Computed values

Q: What does r2SCAN give for Eu2 Ir5 P2 (R-3m, no. 166)?
A: The density is 14.39 g/cm³, the energy above competing phases is 79 meV/atom, the cohesive energy is 5.93 eV/atom and the states at Fermi level is 0.86 per eV per atom.

Q: What does HSE06 give for F3 Mo1 (Pnma, no. 62)?
A: The calculated band gap is 4.01 eV.

Task: estimate the r²SCAN+U result for Ir1 Ni1 O4 (Cmmm, no. 65).
Answer: calculated band gap 0.00 eV

Q: What does r²SCAN+rVV10 give for As1 O2 Rb1 (Pbcm, no. 57)?
A: The formation energy is -1.68 eV/atom.

Task: estimate the r²SCAN+rVV10 result for Al3 Cl13 Cs2 Li2 (P1, no. 1).
Answer: volume 27.1 Å³/atom

Q: What does r2SCAN give for B2 C2 Pr1 (P4/mbm, no. 127)?
A: The density is 5.47 g/cm³, the energy above competing phases is -102 meV/atom and the states at Fermi level is 0.19 per eV per atom.

Q: What does HSE06+D3 give for Cl2 H6 N2 Ni1 (C2/m, no. 12)?
A: The largest atomic moment is 1.66 μB, the magnetisation is 0.00 T and the lead of parallel spins over the best other order is -3 meV per magnetic atom.

Q: What does HSE06 under pressure (with r²SCAN's cells and pressures) give for Al1 Be2 Cu1 Se4 (I-4, no. 82)?
A: The HSE06 gap's slope with the logarithm of the volume is 1.53 eV and the least direct HSE06 gap's slope with the logarithm of the volume is 1.53 eV.

Task: estimate the r²SCAN+rVV10 result for Ni3 O6 Sr1 (R3, no. 146).
Answer: formation energy -1.44 eV/atom

Task: estimate the r2SCAN result for Ta2WC3 (P63/mmc) (no spin).
Answer: formation energy -0.41 eV/atom

Q: What does r²SCAN+rVV10 give for tetragonal KN3?
A: The net magnetic moment is 0.00 μB/atom.

Q: What does r²SCAN+rVV10 give for LiMg2PCl2 (P-3m1)?
A: The calculated least direct gap is 3.14 eV.

Task: estimate the HSEsol result for WI2Cl4 (C2/m).
Answer: calculated band gap 1.11 eV

Task: estimate the PBE result for Cs2 Pt1 Sb2 (Cmmm, no. 65).
Answer: net magnetic moment 0.11 μB/atom

Task: estimate the r²SCAN+U result for Ba2 Co1 In1 O5 (Imma, no. 74).
Answer: formation energy -2.27 eV/atom

Q: What does r2SCAN give for H6 Mn2 Th1 (Imm2, no. 44)?
A: The calculated band gap is 0.00 eV.

Task: estimate the r2SCAN result for Fe1 H5 Mg2 (I4/mmm, no. 139).
Answer: net magnetic moment 0.00 μB/atom

Task: estimate the vdW-DF-cx result for Bi2 Br1 O4 Tl1 (P4/mmm, no. 123).
Answer: density 9.22 g/cm³ and energy above competing phases -1 meV/atom

Q: What does r²SCAN+rVV10 give for Pd1 S1 Se1 (P212121, no. 19)?
A: The density is 5.86 g/cm³, the energy above competing phases is 14 meV/atom and the cohesive energy is 3.73 eV/atom.

Q: What does r²SCAN+rVV10 give for CsGdSe2 (R-3m)?
A: The volume is 32.6 Å³/atom.

Q: What does HSE06 give for Ir2 P2 Sr1 (P3221, no. 154)?
A: The calculated least direct gap is 0.62 eV.

Task: estimate the r²SCAN+rVV10 result for ZnSc2S4 thiospinel (gap: G0W0, wavelength: 480, thickness: 500).
Answer: calculated Kane energy of the transition across the least direct gap 0.38 eV

Q: What does r²SCAN+U give for F3 He1 Mn1 (I4/mcm, no. 140)?
A: The volume is 11.6 Å³/atom.

Q: What does r2SCAN give for Zr2V3Fe (R-3m)?
A: The formation energy is -0.05 eV/atom.

Task: estimate the DD-RSH-CAM with spin-orbit coupling result for (NH4)2(Br2)Br2 (I4/mmm).
Answer: calculated excess of the least direct gap over the band gap by DD-RSH-CAM 0.00 eV

Q: What does PBEsol+DMFT at 600 K with a fixed double counting, paramagnetic give for B1 Co1 Mn1 (P-62m, no. 189) (double counting: fixed, kelvin: 600)?
A: The paramagnet's gap by DMFT is 0.0 eV, the paramagnet's largest lasting local moment along one axis by DMFT is 2.4 μB and the largest instantaneous local moment along one axis by DMFT is 2.92 μB.

In the lab, Cr1 F6 K2 Na1 (Fm-3m) shows a volume of 14.17 Å³/atom (293 K, diffraction).
Q: What does r²SCAN+U give for Cr1 F6 K2 Na1 (P4/mmm, no. 123)?
A: The volume is 14.2 Å³/atom.

Task: estimate the r2SCAN result for Ca2 Cu1 Zn1 (Amm2, no. 38).
Answer: net magnetic moment 0.00 μB/atom

Q: What does r2SCAN give for Ag1 F4 Pd1 (C2/m, no. 12)?
A: The net magnetic moment is 0.00 μB/atom.

Q: What does r2SCAN give for Ag1 Cr1 Li1 O4 (Cmcm, no. 63)?
A: The net magnetic moment is 0.00 μB/atom.

Q: What does r²SCAN+rVV10 give for I12 Rb4 Sn3 (R-3, no. 148)?
A: The calculated band gap is 0.00 eV.

Task: estimate the r2SCAN result for Ag1 Br3 Cs1 (I4/mmm, no. 139).
Answer: net magnetic moment 0.00 μB/atom